r2SCAN meta-GGA gives tetragonal KBaTeF in P4/nmm, no. 129 a calculated band gap of 2.49 eV.
PET-OMat-S (machine-learned potential) gives hexagonal NaNbS$_2$ in P-6m2, no. 187 (-2% isotropic strain within the (0001) plane) a cell volume per atom of 17.7 Å³/atom. Experimentally, unstrained NaNbS2 (P63/mmc) has a volume of 17.81 Å³/atom (diffraction).
mBEEF gives tetragonal LiHg$_2$InSe$_2$S$_2$ in P-4, no. 81 (-1% isotropic strain within the (001) plane) a conduction-band effective mass of 0.16 m_e.
v2-sregTM predicts that orthorhombic Ti$_2$Ag in Cmmm, no. 65 has a density of states N(E) averaged over approximately E$_F$ ± 0.4 eV of 1.293 states/eV per atom, a spin polarization ratio near the Fermi energy of 8.04 % and a highest spin magnetic moment among all atomic sites of 0.687 μB.
r2SCAN-L gives ζ-Fe2N-type CV$_2$ (under 10 GPa) a density of states N(E) averaged over approximately E$_F$ ± 0.4 eV of 0.610 states/eV per atom.
r2SCAN+rVV10 gives Ge2TeSe6 in C2/m (+1.6% biaxial strain in the (010) plane) a density of states N(E) averaged over approximately E$_F$ ± 0.2 eV of 0.142 states/eV per atom, an elastic strain energy of 2.347 meV/atom and an average in-plane stress (tensile positive) of 1.025 GPa.
DFT (PBEsol) predicts that tetragonal Ti$_5$Mo$_4$Co in P4/mmm, no. 123 has a heat of formation of -0.13 eV/atom.
r2SCAN meta-GGA gives hexagonal Pt$_2$Si in P-62m, no. 189 ([1-100]–[0001] shear strain: +6.75%) a density of states N(E) averaged over approximately E$_F$ ± 0.2 eV of 0.200 states/eV per atom, an elastic strain energy of 19.52 meV/atom and a shearing stress of 6.198 GPa.
HSE06 hybrid DFT gives orthorhombic Mg$_2$TiSiN$_4$ in Pmn2$_1$, no. 31 (+1% isotropic strain within the (001) plane) a calculated minimum direct band gap of 4.356 eV, an elastic strain energy of 2.017 meV/atom and an average in-plane stress (tensile positive) of 2.914 GPa.
TPSS gives orthorhombic RuAgCo in Pmm2, no. 25 a density of states N(E) averaged over approximately E$_F$ ± 0.2 eV of 1.117 states/eV per atom, a spin polarization ratio near the Fermi energy of -46.69 % and a highest spin magnetic moment among all atomic sites of 1.872 μB.
GW (G0W0@r2SCAN) predicts that Ag4SiGeS6 in P1 has a calculated minimum direct band gap of 2.004 eV.
HSE06 hybrid DFT gives Pb5SnS3Te3 in P3m1 (-1.2% uniaxial strain along [0001]) a calculated band gap of 0.72 eV.